First-principles data

trigonal WMo2S6 (P3m1); r2SCAN+rVV10; volume: 18.6 Å3/atom
monoclinic CoGe2F6 (C2/c); r2SCAN+U; volume: 14.8 Å3/atom
CdCl2-type NiI2 (R-3m); r2SCAN+U+rVV10; volume: 29.9 Å3/atom
orthorhombic SmBr3 (Cmcm); r2SCAN+rVV10; volume: 29.1 Å3/atom
BaSr2CaSe4 (P2/m); r2SCAN+rVV10; volume: 30.8 Å3/atom
tetragonal Zr2Sb (I4/mmm); r2SCAN; volume: 22.7 Å3/atom
cubic Cs4SiTe4 (P-43n); r2SCAN+rVV10; volume: 47.5 Å3/atom [lab value: volume = 47.64 Å³/atom (293 K, diffraction)]
tetragonal BaSr2CoO5 (I4/mcm); r2SCAN+U; volume: 15.4 Å3/atom
CaFe2O4 (Pnma); r2SCAN+U; volume: 10.7 Å3/atom
tetragonal YbOBr (P4/nmm); r2SCAN+rVV10; volume: 19.5 Å3/atom [lab value: volume = 19.84 Å³/atom (diffraction)]
orthorhombic Nb7B6C3 (Cmmm); r2SCAN; volume: 10.6 Å3/atom [lab value: volume = 10.53 Å³/atom (diffraction)]
tetragonal ordered CdTe0.5S0.5 (I-42d); r2SCAN+rVV10; volume: 29.4 Å3/atom
orthorhombic HgP2 (Pna21); r2SCAN; volume: 23.1 Å3/atom
Pd5Cu4 (I4/mmm); r2SCAN; volume: 13.5 Å3/atom
monoclinic Co(VO)2(PO4)2 (P21/c); r2SCAN+U; volume: 11.3 Å3/atom
triclinic Fe14O15 (P-1); r2SCAN+U; volume: 10.3 Å3/atom